Simulation summary

We ran r²SCAN on Ir1 Li5 O6 (space group C2/m) and found that its calculated energy gap is 0.00 eV. When Ce1 H1 O6 Se2 (space group Pca2_1) is calculated with r²SCAN+rVV10, the formation energy per atom is -1.71 eV per atom. When Al1 Ga2 V8 (space group C2/m) is calculated with r²SCAN (remark: metallic, and in good metals electrons carry most of the heat), the ratio of bulk modulus to shear modulus is 1.78, the longitudinal sound velocity is 6.36 km s⁻¹, the S-wave velocity V_S is 3.61 km s⁻¹, the v_m is 4.01 km s⁻¹, the T_D is 496 K and the amorphous limit of the lattice thermal conductivity is 1.3 W m⁻¹ K⁻¹. When Fe2Pt4Cu3 (space group C2/m) is calculated with r²SCAN, the intraband plasma frequency is 5.07 eV, the rms band velocity at the Fermi level is 5.87 ×10⁵ m/s, the resistivity–mean free path product (ρλ) is 13.2 ×10⁻¹⁶ Ω m², the min. plasma freq. is 4.66 eV, the largest intraband plasma frequency is 5.57 eV and the ρ_0λ along the best axis is 11.0 ×10⁻¹⁶ Ω m². We ran r²SCAN on Bi1 Pt1 Ti6 (space group Pm-3) (remark: metallic, and in good metals electrons carry most of the heat) and found that its ratio of bulk modulus to shear modulus is 1.90, its longitudinal sound velocity is 5.24 km s⁻¹, its S-wave velocity V_S is 2.91 km s⁻¹, its v_m is 3.24 km s⁻¹, its T_D is 375 K and its amorphous limit of the lattice thermal conductivity is 0.93 W m⁻¹ K⁻¹. When In1 Mg6 Pd2 (space group Immm) is calculated with r²SCAN, the Fermi-level density of states is 0.32 per eV per atom. We ran r²SCAN+U on Fe4 Gd4 O11 (space group P1) and found that its average volume per atom is 12.3 Å³ per atom. When Cl6 Na2 Pb1 (space group R-3) is calculated with r²SCAN+rVV10, the electron occupation of the 6s subshell per lead atom is 1.3, the occupied Pb 6s band center relative to the valence band maximum is -7.43 eV, the electron occupation of the 6p subshell per lead atom is 1.7, the electron occupation of the 3p subshell per chlorine atom is 5.5 and the occupied Cl 3p band center relative to the valence band maximum is -1.03 eV. When O12 P3 Ti1 W1 Zn1 (space group R3c) is calculated with r²SCAN+U, the magnitude of the W spin magnetic moment with spin-orbit coupling is 1.36 μB and the spin contribution to the total magnetic moment with SOC is 2.96 μB per formula unit. We ran r²SCAN+rVV10 on Ag2 Rb1 S6 U2 (space group P-1) and found that its magnitude of the U spin magnetic moment with spin-orbit coupling is 1.46 μB. We ran r²SCAN shifted to the HSE06 gap with spin–orbit coupling on KTl2BiBr6 (space group R3) and found that its refractive index n (λ → ∞) is 2.08, its high-frequency relative permittivity is 4.33, its n(589 nm) is 2.22, its zero-frequency electronic birefringence Δn(0) is 0.040, its birefringence at 589 nm is 0.045 and its Abbe value is 9.1. We ran r²SCAN on Cu1 La1 Zn1 (space group C2/m) and found that its La 5d projected DOS at the Fermi level (states/eV per La atom) is 0.92, its La 4f projected DOS at the Fermi level (states/eV per La atom) is 0.11, its Cu 3d projected DOS at the Fermi level (states/eV per Cu atom) is 0.075 and its Zn 3d projected DOS at the Fermi level (states/eV per Zn atom) is 0.008. We ran r²SCAN+U on Cs2 F12 K1 V3 (space group P-1) and found that its ratio of bulk modulus to shear modulus is 1.75, its longitudinal sound velocity is 3.89 km s⁻¹, its S-wave velocity V_S is 2.21 km s⁻¹, its v_m is 2.46 km s⁻¹, its T_D is 286 K and its amorphous limit of the lattice thermal conductivity is 0.70 W m⁻¹ K⁻¹. When Al1 O4 P1 (space group C2) is calculated with r²SCAN, the average volume per atom is 16.1 Å³ per atom. Experimentally, it has a volume of 15.72 Å³/atom (diffraction). We ran HSE06 on Bi2 Ca1 Ga1 O6 (space group R3) and found that its calculated E_g^dir is 1.38 eV and its calculated band gap in the presence of spin-orbit coupling is 0.96 eV. We ran r²SCAN on Cu2FeSiS4 (space group Pmn21) and found that its critical temperature for antiferromagnetic order is 19 K, its mean-field transition temperature T_MF is 28 K, its Weiss temperature is -32 K, its magnon bandwidth is 4.0 meV, its highest magnon speed is 2.6 km s⁻¹ and its slowest magnon speed is 1.6 km s⁻¹. In experiments on it, the Néel temperature is 14 K (from the magnetic susceptibility, on a powder) and the Curie-Weiss temperature is -19.5 K (from the magnetic susceptibility, on a polycrystal).